According to hybrid DFT (HSE06), monoclinic AuCsSSe₂ (space group C2/c) has a lattice parameter a of 6.558 Å, a lattice parameter b of 14.06 Å, a c-axis lattice parameter of 7.879 Å, a crystal density of 5.041 g/cm³, a mean nearest-neighbour (NN) spacing of 2.555 Å and a β (conventional cell) of 109.5 deg.

At the DFT (r2SCAN) level, Ga_{Zn} (site 1 of 2) in monoclinic Hg₃MgS₆Zn₂ (space group Cm) (substituted fraction x = 1/6) shows a lattice parameter a of 15.11 Å, a lattice parameter b of 4.001 Å, a c-axis lattice parameter of 9.617 Å, an average nearest-neighbor distance at the 4-coordinate dopant site of 2.319 Å and an atomic volume change ΔΩ/Ω0 of 1.040 %.

At the DFT-PBEsol level, UMoB4 (space group Cmmm) shows a lattice parameter a of 7.281 Å, a lattice parameter b of 9.284 Å and a c-axis lattice parameter of 3.620 Å.

According to DFT (r2SCAN), Ag_{Au} in tetragonal AuZr (space group P4/nmm) (substituted fraction x = 1/16) has a lattice parameter a of 3.536 Å, a c-axis lattice parameter of 6.371 Å, an average nearest-neighbor distance at the 14-coordinate dopant site of 3.133 Å and an atomic volume change ΔΩ/Ω0 of 0.006 %.

At the DFT (r2SCAN) level, As_{Si} (3-fold site) in monoclinic Hf₂Ni₂Si₃ (space group P2₁/m) (substituted fraction x = 1/12) shows a lattice parameter a of 3.826 Å, a lattice parameter b of 6.401 Å, a c-axis lattice parameter of 8.465 Å, an average nearest-neighbor distance at the 3-coordinate dopant site of 2.404 Å and an atomic volume change ΔΩ/Ω0 of 0.747 %.

According to DFT (r2SCAN), As_{P} (site 3 of 4) in monoclinic ordered In₀.₇₅Ga₀.₂₅P (space group Pm) (substituted fraction x = 1/16) has a lattice parameter a of 6.736 Å, a lattice parameter b of 4.088 Å, a c-axis lattice parameter of 7.107 Å, an average nearest-neighbor distance at the 4-coordinate dopant site of 2.594 Å and an atomic volume change ΔΩ/Ω0 of 0.635 %.

At the DFT (r2SCAN) level, Cl substituting for O in ZrTi2PdO (space group I4/mcm) (1 in 6) shows a lattice parameter a of 5.691 Å, a c-axis lattice parameter of 9.355 Å, an average nearest-neighbor distance at the 6-coordinate dopant site of 2.323 Å and an atomic volume change ΔΩ/Ω0 of 3.297 %.

At the DFT (r2SCAN) level, Sc_{Zr} in zircon (ZrSiO₄) (doped with 12.5% scandium) shows a lattice parameter a of 6.623 Å, a c-axis lattice parameter of 5.993 Å, an average nearest-neighbor distance at the 8-coordinate dopant site of 2.230 Å and an atomic volume change ΔΩ/Ω0 of 0.038 %.

According to DFT-PBEsol, tetragonal Cu₂P₂Pr (space group P4/nmm) has a lattice parameter a of 4.103 Å, a c-axis lattice parameter of 9.265 Å, a crystal density of 7.025 g/cm³, a mean nearest-neighbour (NN) spacing of 2.466 Å and an average distance d_avg from Pr to the 18 nearest atoms of 3.149 Å.

At the DFT (r2SCAN) level, Ta substituting for Zr (next to 12 Zn and 4 Zr) in ScZr3Zn8 (space group P3m1) (1 in 9) shows a lattice parameter a of 5.205 Å, a c-axis lattice parameter of 8.349 Å, an average nearest-neighbor distance at the 16-coordinate dopant site of 3.027 Å and an atomic volume change ΔΩ/Ω0 of -0.962 %.

As measured, Lu2Te3 (Fddd) has a density of 7.8 g/cm³ (orthorhombic, 298 K). At the hybrid DFT (HSE06) level, orthorhombic lutetium sesquitelluride (Lu₂Te₃) (space group Fddd) shows a lattice parameter a of 8.612 Å, a lattice parameter b of 12.13 Å, a c-axis lattice parameter of 25.70 Å, a crystal density of 7.251 g/cm³, a mean nearest-neighbour (NN) spacing of 3.019 Å and a minimum interatomic distance of 3.016 Å.

Measurements on Ba3O9Y4 (R3) find a = 6.11, c = 25.187 Å (293 K, X-ray and neutron powder diffraction). According to hybrid DFT (HSE06), rhombohedral Ba₃O₉Y₄ (space group R3) has a lattice parameter a of 6.077 Å, a c-axis lattice parameter of 25.40 Å, a crystal density of 5.589 g/cm³, a mean nearest-neighbour (NN) spacing of 2.305 Å and an average distance d_avg from Y to the 6 nearest atoms of 2.281 Å.

At the DFT (r2SCAN) level, Te_{Se} (3-fold site) in Chevrel-phase Mo₃Se₄ (doped with 6.25% tellurium) shows a lattice parameter a of 9.828 Å, a c-axis lattice parameter of 11.28 Å, an average nearest-neighbor distance at the 3-coordinate dopant site of 2.739 Å and an atomic volume change ΔΩ/Ω0 of 1.748 %.

According to DFT (r2SCAN), orthorhombic BaCo₂S₃ (space group Cmcm) has a lattice parameter a of 8.612 Å, a lattice parameter b of 11.13 Å and a c-axis lattice parameter of 5.270 Å.

At the r2SCAN+D3(BJ) level, V2CdBr6 (space group C2/m) shows a lattice parameter a of 14.12 Å, a lattice parameter b of 3.857 Å, a c-axis lattice parameter of 9.139 Å, a crystal density of 4.777 g/cm³, a mean nearest-neighbour (NN) spacing of 2.656 Å and a β (conventional cell) of 104.3 deg.

According to DFT (r2SCAN), Hg_{Zn} (next to 4 S) in tetragonal ordered ZnS₀.₄Te₀.₆ (space group I4̄m2) (substituted fraction x = 1/15) has a lattice parameter a of 4.167 Å, a c-axis lattice parameter of 28.94 Å, an average nearest-neighbor distance at the 4-coordinate dopant site of 2.591 Å and an atomic volume change ΔΩ/Ω0 of 1.789 %.